| compound | space group | system | measured | theory | remark | result |
|---|---|---|---|---|---|---|
| TiWCoAl₅ | P4/mmm, no. 123 | - | - | PBE | - | DOS near E_F (about ±0.2 eV) 0.712 states/eV per atom; arithmetic mean of the Voigt and Reuss shear moduli 68.68 GPa; polycrystalline Young's modulus (Hill) 177.0 GPa; elastic tensor component C11 190.8 GPa; elastic tensor component C12 151.2 GPa; elastic tensor component C13 84.36 GPa |
| MgY₄ScFe₂ | R-3m, no. 166 | - | - | optB88-vdW | - | DOS near E_F (about ±0.2 eV) 1.641 states/eV per atom; spin polarisation in the vicinity of the Fermi level -44.51 %; maximum atom-resolved spin moment 2.228 μB |
| RuBC | P-6m2, no. 187 | - | - | LDA | - | DOS near E_F (about ±0.2 eV) 0.992 states/eV per atom; mean Fermi velocity ⟨v_F⟩ 3.418 10⁵ m/s; maximum atom-resolved spin moment 0.000 μB |
| TaCoAl | Cmmm, no. 65 | - | - | WC | - | DOS near E_F (about ±0.2 eV) 0.783 states/eV per atom |
| Li₄NbO₄ | I4/m, no. 87 | - | - | PBE | doubtful | DOS near E_F (about ±0.2 eV) 0.029 states/eV per atom |
| Co₃GaN | Pm-3m, no. 221 | - | - | AM05 | - | DOS near E_F (about ±0.2 eV) 0.775 states/eV per atom; spin polarisation in the vicinity of the Fermi level -18.39 %; maximum atom-resolved spin moment 0.716 μB |
| Pb₂CGe | Cm, no. 8 | - | - | PBE | - | DOS near E_F (about ±0.2 eV) 0.156 states/eV per atom |
| WSiC2 | P3m1 | +4.5% shear strain between [11-20] and [1-100] | - | rVV10 | - | DOS near E_F (about ±0.2 eV) 0.385 states/eV per atom |
| Ta₆CN₂ | C2/m, no. 12 | - | - | r2SCAN | - | DOS near E_F (about ±0.2 eV) 0.402 states/eV per atom |
| ordered W₀.₅Mo₀.₅N | P-3m1, no. 164 | -2% biaxial strain in the (0001) plane | - | PBEsol | - | DOS near E_F (about ±0.2 eV) 0.434 states/eV per atom; mean Fermi velocity ⟨v_F⟩ 7.526 10⁵ m/s; energy relative to the unstrained structure 18.93 meV per atom; average in-plane stress (σ_xx + σ_yy)/2 (tensile > 0) -15.94 GPa |
| PdAu3 | I4/mmm | +1.5% uniaxial strain along [001] | - | r2SCAN | - | DOS near E_F (about ±0.2 eV) 0.306 states/eV per atom; mean Fermi velocity ⟨v_F⟩ 9.694 10⁵ m/s; energy relative to the unstrained structure 0.447 meV per atom; axial stress under uniaxial loading (tensile positive) 0.563 GPa |
| BaCuZrO₄ | I4mm, no. 107 | at 2 GPa | - | PBE | doubtful | DOS near E_F (about ±0.2 eV) 0.113 states/eV per atom |
| ZrTiGe2 | Amm2 | +1.5% uniaxial strain along [100] | - | SCAN | - | DOS near E_F (about ±0.2 eV) 0.423 states/eV per atom |
| Ni | - | -0.5% biaxial strain in the (111) plane | unstrained Ni (Fm-3m): ordered moment 0.6 μB (for Ni, reduced to saturation at 0 K) | PBE | - | DOS near E_F (about ±0.2 eV) 1.573 states/eV per atom; mean Fermi velocity ⟨v_F⟩ 2.955 10⁵ m/s; spin polarisation in the vicinity of the Fermi level -78.61 %; maximum atom-resolved spin moment 0.663 μB; energy relative to the unstrained structure 0.610 meV per atom; average in-plane stress (σ_xx + σ_yy)/2 (tensile > 0) -2.103 GPa |
| Ba2NiWSe6 | Fm-3m | - | - | PBEsol | - | DOS near E_F (about ±0.2 eV) 0.695 states/eV per atom |
| FeCoNiAl | P4mm, no. 99 | +4.5% shear strain between [100] and [001] | - | LDA | - | DOS near E_F (about ±0.2 eV) 1.026 states/eV per atom; mean Fermi velocity ⟨v_F⟩ 2.063 10⁵ m/s; spin polarisation in the vicinity of the Fermi level -60.61 %; maximum atom-resolved spin moment 2.615 μB |